Simulation summary

We ran rev-vdW-DF2 on WNbTe4 (P-6m2) (ε_[1-100] = +0.5%, uniaxial) and found that its lattice constant a is 3.613 Å, its lattice constant c is 13.87 Å, its density is 8.361 g/cm³, its mean distance to the nearest neighbour is 2.770 Å, its shortest distance from Nb to its first shell of neighbours is 2.793 Å and its longest distance from Nb to its first shell of neighbours is 2.796 Å.
We ran DFT (PBEsol) on SnPbSSe (R3m) (3 GPa) and found that its volume is 24.8 Å³ per atom.
We ran DFT (PBEsol) on cubic ZrPbO3 and found that its lowest optical phonon at the zone centre (negative if imaginary) is -133.4 cm⁻¹.
When Ga2AlPAs2 (P3m1) is calculated with GW (G0W0 from PBE), the calculated smallest direct gap is 1.504 eV.
When SnGe2O6 (C2) (-1.2% isotropic strain within the (001) plane) is calculated with DFT (PBE) (remark: doubtful), the hole mass (harmonic mean over directions) is 5.676 m_e.
When NiAs-type ScTe (P63/mmc) is calculated with PET-OMat-S (machine-learned potential), the volume is 26.0 Å³ per atom.
When Co7PtSi4 (Pmm2) is calculated with DFT (PBE), the net moment is 0.15 μB per atom.
When Ni2FeMn (Pmmm) (-2% isotropic strain within the (001) plane) is calculated with AM05, the net moment is 0.00 μB per atom.
When WHfN2 (P-3m1) is calculated with DFT (PBE), the density of states within about 0.2 eV of the Fermi level is 0.218 states/eV per atom and the mean Fermi velocity is 4.201 10⁵ m/s.
We ran PET-OMat-S (machine-learned potential) on ordered Ge0.25Si0.75 (C2/m) and found that its volume is 21.1 Å³ per atom.
When a two-dimensional structure of LuGdBr6 is calculated with DFT (LDA), the net moment is 0.88 μB per atom.
We ran DFT (r2SCAN) on Nb3Mo3C4 (P4mm) and found that its lattice constant a is 3.133 Å, its lattice constant c is 12.54 Å, its density is 8.295 g/cm³, its mean distance to the nearest neighbour is 2.104 Å, its shortest distance from Nb to its first shell of neighbours is 2.117 Å and its longest distance from Nb to its first shell of neighbours is 2.216 Å.
We ran DFT (PBE) on NbWC (P3m1) (+0.5% uniaxial strain along [11-20]) and found that its calculated band gap is 0.00 eV.
When PbSiCSn (R3m) is calculated with DFT (LDA), the density of states within about 0.2 eV of the Fermi level is 0.328 states/eV per atom.
We ran DFT (LDA) on NaYF4 (R-3m) (on the lattice of NaInF4) and found that its shear modulus (Hill average) is 44.41 GPa, its Young's modulus (Hill average) is 115.0 GPa, its elastic constant C11 is 189.2 GPa, its elastic constant C12 is 74.22 GPa and its elastic constant C13 is 60.56 GPa.
When Ta2O5 (I4/mmm) (6 GPa) is calculated with DFT (PBEsol), the volume is 18.2 Å³ per atom. Measurements on Ta2O5 (Pmmm) at ambient pressure find a volume of 12.73 Å³/atom (diffraction).
We ran DFT (PBE) on Al3YLa2O9 (P-3m1) (ε_[11-20] = +1.6%, uniaxial) and found that its mean electron mass is 0.54 electron masses.
When Ga4YCsH4 (P2/m) is calculated with DFT (PBEsol), the calculated band gap is 0.00 eV.
When ordered SnS0.2Te0.8 (I4/mmm) (+0.5% isotropic strain within the (001) plane) is calculated with PET-OMAD-S (machine-learned potential), the volume is 29.8 Å³ per atom.
We ran DFT (PBEsol) on TiIrCo2Si4 (Pm) (at 12 GPa) and found that its lattice constant a is 5.014 Å, its lattice constant b is 3.631 Å, its lattice constant c is 5.603 Å, its density is 8.330 g/cm³, its mean distance to the nearest neighbour is 2.372 Å and its shortest distance from Ti to its first shell of neighbours is 2.454 Å.
We ran DFT (r2SCAN) on CsCl-type ZnAu and found that its density of states within about 0.2 eV of the Fermi level is 0.229 states/eV per atom and its mean Fermi velocity is 15.28 10⁵ m/s.
We ran TPSS on Ti3VAl2C2 (P3m1) (+1% biaxial strain in the (0001) plane) and found that its density of states within about 0.2 eV of the Fermi level is 0.443 states/eV per atom.
We ran hybrid DFT (HSE06) on NbTaNa2O6 (R3) and found that its calculated band gap is 4.05 eV.
We ran DFT (PBEsol) on Pt2Cu3La (P6/mmm) (ε_[1-100] = -1.6%, uniaxial) and found that its volume is 16.3 Å³ per atom.
When Ti2N2O (Cmc21) is calculated with rSCAN, the mean electron mass is 0.91 electron masses.
When NbC (P63/mmc) is calculated with SCAN, the density of states within about 0.2 eV of the Fermi level is 0.426 states/eV per atom.
When NbZrSi4 (Amm2) is calculated with revPBE, the density of states within about 0.2 eV of the Fermi level is 0.472 states/eV per atom.
We ran DFT (PBEsol) on PtRuHfSi2 (I-4m2) and found that its density of states within about 0.2 eV of the Fermi level is 0.351 states/eV per atom.
We ran PET-MAD-S 1.6 (machine-learned potential) on Hf4CN3 (Cmmm) and found that its volume is 11.9 Å³ per atom.
When Sr2CsAsI2 (P-6m2) is calculated with DFT (PBE), the elastic constant C13 is 9.75 GPa, the elastic constant C33 is 44.98 GPa and the elastic constant C44 is 11.71 GPa.
We ran MACE-MPA-0 (machine-learned potential) on ordered Ge0.5Si2.5N4 (I-4) and found that its energy of formation is -0.87 eV per atom.
When HgSiNP (P3m1) (+0.75% uniaxial strain along [11-20]) is calculated with HSE06+D3(BJ), the calculated smallest direct gap is 0.890 eV.